Calculated properties

## AgAuCdSiS4 (space group I-4)
PBEsol results
V/N: 21 A^3/atom

## Ba2FeF6 (space group I4/mmm, #139), ferromagnetic (110) planes stacked antiferromagnetically
PBEsol results
V/N: 15 A^3/atom

## CdScPdNi (space group P42/mmc)
PBEsol results
V/N: 16 A^3/atom

## Kr (space group Fm-3m, #225), at p = 4 GPa
r2SCAN+D3(BJ) results
V/N: 32 A^3/atom

## Sr2ZrO2Se2 (space group I4/mmm, #139)
SevenNet-0 (machine-learned potential) results
V/N: 21 A^3/atom

## MgIrRuMnC (space group Pmmm)
r2SCAN results
remark: not the ground state
V/N: 13 A^3/atom

## SrTiO3 (space group Amm2, #38)
PBEsol results
V/N: 12 A^3/atom
measured: SrTiO3 (Pm-3m): volume 11.91 Å³/atom (diffraction)

## V5Co7 (space group C2/m, #12)
PBEsol results
V/N: 11 A^3/atom